Within LDA, monoclinic CaBi2O4(001) (C2/m) (thickness t = 12.2 Å) is found to have a calculated bandgap energy of 2.02 eV. A sheet of PbSnTe2 (Amm2) (2 layers) was studied in rev-vdW-DF2, where its calculated bandgap energy equals 0.58 eV. A lithium atom occupying a gold lattice site (Li_Au) in monoclinic YbAu4 (C2/m) (1 of 24 replaced) was studied in GGA-PBEsol (remark: doubtful: two programs disagree under PBEsol), where its mean density of states in a window of roughly ±0.4 eV centred on EF equals 3.182 states/eV per atom. A sheet of Lu2CAt2 (P-3m1) (1 layer) was studied in r2SCAN+D3(BJ), where its ΔHf equals -1.09 eV/atom. Within MACE-MPA-0 (machine-learned potential), RuCo2Cu (I-4m2) is found to have a min. optical phonon freq. at Γ (imag. as negative) of 163.5 1/cm. Within GGA-PBEsol, FeIr3Rh12 (P4/mmm) is found to have a net spin magnetization integrated over the cell of 3.355 Bohr magnetons and a largest on-site spin moment of 2.874 Bohr magnetons. rhombohedral KCd2Zn2As3(11-20) (R-3m) (thickness t = 4.2 Å) was studied in r²SCAN, where its ionization energy equals 4.32 eV. tetragonal Fe6PtPdNi2(110) (P4mm) (thickness t = 3.7 Å) was studied in r²SCAN, where its WF equals 4.63 eV. orthorhombic MgY2 (Cmcm) was studied in OFR2, where its mean density of states in a window of roughly ±0.2 eV centred on EF equals 1.153 states/eV per atom. Within MS1, N substituting for C (next to 2 Ta and 4 Ti) in Ti5Ta3C4 (Cm) (1 in 8) (remark: doubtful: it includes the strain energy of another functional's geometry) is found to have an energy of substitution of -1.43 eV. Within r²SCAN, a cobalt atom occupying a germanium lattice site (Co_Ge) in L12 Mn3Ge (1 of 8 replaced) is found to have a mean density of states in a window of roughly ±0.4 eV centred on EF of 0.768 states/eV per atom, a spin polarization near EF of -42.72 %, a net spin magnetization integrated over the cell of 79.49 Bohr magnetons and a largest on-site spin moment of 3.323 Bohr magnetons. tetragonal Mg2AgInSe4 (I-42m) was studied in HSE, where its ΔHf equals -0.99 eV/atom. Within B1WC, rhombohedral GeSb2Te4 (R3m) (remark: doubtful) is found to have a calculated largest gap near EF of 0.677 eV and a calculated energy of the lowest unoccupied state relative to the highest occupied state of 0.677 eV. Ti9Ge2Te16 (Cm) (close pair) was studied in rVV10, where its mean density of states in a window of roughly ±0.4 eV centred on EF equals 0.601 states/eV per atom and its pair binding energy (negative = bound) equals 0.019 eV. Within optB88-vdW, Rh substituting for Co in ScCoSn4 (Fmmm) (1 in 4) (remark: doubtful: it includes the strain energy of another functional's geometry) is found to have an energy of substitution of -1.05 eV. Within HSE, LaYAg2 (Fm-3m) is found to have a calculated bandgap energy of 0.00 eV. monoclinic Pb5STe4 (C2/m) was studied in LDA (remark: doubtful: it includes the strain energy of another functional's geometry), where its ΔHf equals -0.39 eV/atom. Co4P4Te3Se (Pc) was studied in LDA+U, where its calculated bandgap energy equals 0.28 eV. Within r²SCAN, trigonal AcCuTeO6(11-20) (P312) (thickness t = 7.8 Å) is found to have a WF of 6.38 eV. Within r²SCAN, the (001) surface of CaIn2Ir4Sn4 (I-42m) (9.6 Å film) is found to have a mean distance to the closest neighbouring atom of 2.678 Å, a film thickness (nucleus to nucleus) of 8.941 Å and a shortest interatomic contact of 2.555 Å. tetragonal TiNb3C2N2 (I4/mmm) was studied in GGA-PBEsol, where its mean density of states in a window of roughly ±0.2 eV centred on EF equals 0.394 states/eV per atom, its Voigt–Reuss–Hill shear modulus equals 198.2 GPa, its Young's modulus (Voigt–Reuss–Hill average) equals 492.6 GPa, its elastic stiffness c11 equals 697.2 GPa, its elastic stiffness c12 equals 132.3 GPa and its elastic stiffness c13 equals 128.9 GPa. Ti substituting for Zr in Sc3ZrGe2C2 (P3m1) (1 in 4) was studied in r²SCAN, where its energy of substitution equals 0.07 eV. Neutral hydrogen at an interstitial site (H_i) in rhombohedral Ag4Al3 (R3) (Ag-rich environment, 28 atoms per supercell) was studied in MS1 (remark: doubtful: it includes the strain energy of another functional's geometry), where its formation energy equals 0.78 eV. A silver atom occupying a palladium lattice site (Ag_Pd) in trigonal Sr6PdNi (P-31c) (1 of 4 replaced) was studied in r²SCAN, where its calculated energy of the lowest unoccupied state relative to the highest occupied state equals 0.000 eV. spinel Sn3N4 (Fd-3m) was studied in GGA-PBEsol, where its bulk modulus equals 176 GPa. When it is measured, the bulk modulus is 158 GPa (powder, high-pressure X-ray diffraction in argon). Within GGA-PBEsol, tetragonal Ge3Si2(001) (I4_1/amd) (20.9 Å layer with hydrogen surface passivation) is found to have an ionization energy of 4.52 eV. monoclinic Sn8Bi2As3P (Pm) was studied in GGA-PBEsol, where its density ρ equals 7.368 g/cm³, its mean distance to the closest neighbouring atom equals 2.854 Å, its lattice parameter along the a axis equals 7.129 Å, its b lattice parameter equals 4.139 Å, its lattice constant c equals 12.63 Å and its lattice parameter β (conventional cell) equals 100.9 deg. A neutral copper vacancy (V_Cu) (9-fold site) in tetragonal AgCu2Al (P4mm) (32-atom supercell) was studied in HISS, where its mean density of states in a window of roughly ±0.4 eV centred on EF equals 0.211 states/eV per atom. Within GGA-PBEsol, trigonal Au5CuSn6(11-20) (P-31m) (thickness t = 3.7 Å) is found to have a mean density of states in a window of roughly ±0.2 eV centred on EF of 0.467 states/eV per atom. A hydrogen atom occupying an oxygen lattice site (H_O) in zircon-type LaVO4 (with 3.12% hydrogen) was studied in vdW-DF-C09, where its net spin magnetization integrated over the cell equals 1 Bohr magnetons and its largest on-site spin moment equals 0.811 Bohr magnetons. rhombohedral Fe4Co3 (R-3m) was studied in PBEsol+DMFT, where its maximum long-time d-shell magnetic moment in the paramagnetic phase equals 2.311 Bohr magnetons and its largest equal-time local magnetic moment of any d shell equals 2.622 Bohr magnetons. A hafnium atom occupying a niobium lattice site (Hf_Nb) in cubic double perovskite Sr2AlNbO6 (1 of 4 replaced) was studied in MS1 (remark: doubtful: it includes the strain energy of another functional's geometry), where its energy of substitution equals 0.23 eV.